First-principles data

Task: estimate the r²SCAN result for mercury telluride (P2/c, monoclinic).
Answer: volume 32.9 Å³ per atom
In experiments on HgTe (F-43m), the volume is 33.85 Å³/atom (diffraction).

Q: What does r2SCAN+rVV10 give for Br₃NW (P1̄, triclinic)?
A: The volume is 27.6 Å³ per atom.

Task: estimate the r2SCAN+rVV10 result for NaCrS2 (P-3m1).
Answer: volume 17.8 Å³ per atom
Experimentally, NaCrS2 (R-3m) has a volume of 17.67 Å³/atom (4 K, diffraction).

Task: estimate the r²SCAN result for LiSbSe₂ (Cm, monoclinic).
Answer: volume 24.4 Å³ per atom

Task: estimate the r²SCAN result for lanthanum germanide (LaGe₃) (R3̄m, rhombohedral).
Answer: volume 22.0 Å³ per atom

Q: What does r2SCAN+rVV10 give for rubidium protactinium tantalum selenide (Rb₂PaTaSe₆) (P6₃mc, hexagonal) (non-spin-polarized)?
A: The volume is 30.9 Å³ per atom.

Q: What does GGA-PBE give for potassium tetrafluoroiodate (I4/mcm, tetragonal)?
A: The volume is 20.6 Å³ per atom.

Task: estimate the r²SCAN result for magnesium platinum germanide (Mg₉Pt₄Ge) (P6₃/mmc, hexagonal).
Answer: volume 18.2 Å³ per atom

Q: What does r2SCAN+rVV10 give for NbSe2Cl2 (P-1)?
A: The volume is 23.8 Å³ per atom.
Experiment gives it a volume of 23.68 Å³/atom (diffraction).

Task: estimate the r²SCAN result for AlW3N6 (C2/m).
Answer: volume 9.6 Å³ per atom

Task: estimate the r²SCAN result for intermetallic Nb₃Zn (Pm3̄n, cubic).
Answer: volume 17.1 Å³ per atom

Task: estimate the r²SCAN result for molybdenum nickel boride (MoNiB) (Pnma, orthorhombic).
Answer: volume 10.2 Å³ per atom

Task: estimate the vdW-DF-cx result for orthorhombic thallium bromide.
Answer: volume 32.4 Å³ per atom
Measurements on TlBr (Pm-3m) find a volume of 31.52 Å³/atom (diffraction).

Task: estimate the r2SCAN+rVV10 result for YH2Cl (Cmcm).
Answer: volume 14.4 Å³ per atom

Q: What does r²SCAN give for thallium tantalum fluoride (TlTaF₆) (R3̄, rhombohedral)?
A: The volume is 16.3 Å³ per atom.

Q: What does r²SCAN give for vanadium iron boride (V₂FeB₇) (R3̄m, rhombohedral)?
A: The volume is 7.6 Å³ per atom.

Task: estimate the r²SCAN result for intermetallic Na₂In₃ (P4₁32, cubic).
Answer: volume 29.0 Å³ per atom

Q: What does GGA-PBE give for Cs4PdAu2 (I-42d)?
A: The volume is 46.5 Å³ per atom.

Task: estimate the r2SCAN+rVV10 result for I₉La₈P₃ (C2/m, monoclinic).
Answer: volume 36.2 Å³ per atom

Task: estimate the r²SCAN result for intermetallic VCrNi₄Be₂ (P4/mmm, tetragonal).
Answer: volume 10.1 Å³ per atom

Task: estimate the r2SCAN+rVV10 result for BCNiY (P4/nmm, tetragonal).
Answer: volume 11.9 Å³ per atom

Q: What does r2SCAN+rVV10 give for AuClI (Ibam, orthorhombic)?
A: The volume is 30.0 Å³ per atom.

Q: What does r²SCAN give for cesium calcium nickel fluoride (Cs₄CaNi₃F₁₂) (R3̄m, rhombohedral)?
A: The volume is 16.7 Å³ per atom.

Task: estimate the r2SCAN+U+rVV10 result for manganese oxyhydroxide (Pna2₁, orthorhombic).
Answer: volume 9.2 Å³ per atom
Experiment gives MnO(OH) (Pnma) a volume of 8.72 Å³/atom (diffraction).